Simulation summary

We ran MACE-MPA-0 (machine-learned potential) on RuNbO4 in I-4m2 and found that its formation enthalpy is -1.9 eV atom⁻¹.
When Zr5Al2C3 in R-3m is calculated with GGA-PBEsol, the formation enthalpy is -0.8 eV atom⁻¹.
In the lab, MgO (periclase, Fm-3m) shows a formation enthalpy of -601.7 kJ/mol (298 K, coarse crystals). We ran GGA-PBE on magnesium oxide in Pm-3n and found that its formation enthalpy is -2.6 eV atom⁻¹.
When a sheet of Ga3SbTe6 is calculated with GGA-PBEsol, the formation enthalpy is -0.1 eV atom⁻¹.
We ran GGA-PBE on MgRh2Sn in Fm-3m and found that its formation enthalpy is -0.6 eV atom⁻¹.
When Ta3WC4 in C2/c is calculated with r²SCAN (remark: doubtful: it includes the strain energy of another functional's geometry), the formation enthalpy is -0.5 eV atom⁻¹.
We ran GGA-PBEsol on Ti4Co7Al6 in Im-3m and found that its formation enthalpy is -0.4 eV atom⁻¹.
When ZrSiC2 in P3m1 is calculated with PET-OMat-S (machine-learned potential), the formation enthalpy is 0.0 eV atom⁻¹.
When La4CuAlO8 in C2/m is calculated with SevenNet-0 (machine-learned potential), the formation enthalpy is -3.0 eV atom⁻¹.
When Fe2Au3C in P4332 is calculated with GGA-PBE, the formation enthalpy is 0.8 eV atom⁻¹.
We ran GGA-PBEsol on Mg6SeTe5 in Cm and found that its formation enthalpy is -0.9 eV atom⁻¹.
We ran SevenNet-0 (machine-learned potential) on Ag2In4Sn in I4mm and found that its formation enthalpy is 0.0 eV atom⁻¹.
When B2NP in Amm2 is calculated with rVV10, the formation enthalpy is -0.3 eV atom⁻¹.
We ran LDA on ordered Sn0.5Ge0.5S2 in P-3m1 and found that its formation enthalpy is -0.4 eV atom⁻¹.
When ordered Sn0.25Ge0.75 in P3m1 is calculated with revPBE+D3(BJ), the formation enthalpy is 0.0 eV atom⁻¹.
When TiAl3N4 in Pm is calculated with GGA-PBEsol, the formation enthalpy is -1.4 eV atom⁻¹.
Experiment gives MnCo2Si (Fm-3m) a formation enthalpy of -169 kJ/mol (at 298 K, by direct synthesis calorimetry). When Heusler MnCo2Si in Fm-3m is calculated with GGA-PBEsol, the formation enthalpy is -0.5 eV atom⁻¹.
When Zr4O7S in Pmm2 is calculated with GGA-PBEsol, the formation enthalpy is -3.2 eV atom⁻¹.
When LaZn3Si2 in P6/mmm (started as P6/mmm) is calculated with rev-vdW-DF2 (remark: doubtful: it includes the strain energy of another functional's geometry), the formation enthalpy is -0.2 eV atom⁻¹.
When InBN2 in P-6m2 is calculated with rev-vdW-DF2, the formation enthalpy is 1.1 eV atom⁻¹.
When ordered WSe0.75Te1.25 in P3m1 is calculated with r²SCAN+rVV10 (remark: doubtful: it includes the strain energy of another functional's geometry), the formation enthalpy is -0.2 eV atom⁻¹.
When MgZn3S2Se2 in P3m1 is calculated with r²SCAN, the formation enthalpy is -1.1 eV atom⁻¹.
We ran GGA-PBEsol on Sr2ZrSnO6 in I4/m and found that its formation enthalpy is -2.9 eV atom⁻¹.
When TiTa3C4 in P3m1 is calculated with PET-OMat-S (machine-learned potential), the formation enthalpy is -0.2 eV atom⁻¹.